DFT results

- tetragonal La2Ni3CuGa4 in P-4m2: DFT (r2SCAN) La 5d PDOS per atom integrated over occupied states 2.2, occupied La 5d band centre relative to EF -2.56 eV, La 4f PDOS per atom integrated over occupied states 0.2, occupied La 4f band centre relative to EF -1.67 eV, Ni 3d PDOS per atom integrated over occupied states 8.9, occupied Ni 3d band centre relative to EF -1.76 eV
- cubic Tm4RhIn in F-43m: DFT (r2SCAN) E_form -0.67 eV per atom
- tetragonal Ca2FeO3Cl in P4/nmm: hybrid DFT (HSE06) calculated electronic band gap 3.88 eV [lab value: band gap 2.19 eV (ellipsometry)]
- monoclinic AgMgSn2Te4 in P2/m: r²SCAN+rVV10 partial DOS of Ag 4d states at EF per eV and Ag atom 0.066, partial DOS of Sn 5s states at EF per eV and Sn atom 0.16, partial DOS of Sn 5p states at EF per eV and Sn atom 0.054, partial DOS of Te 5s states at EF per eV and Te atom 0.007, partial DOS of Te 5p states at EF per eV and Te atom 0.24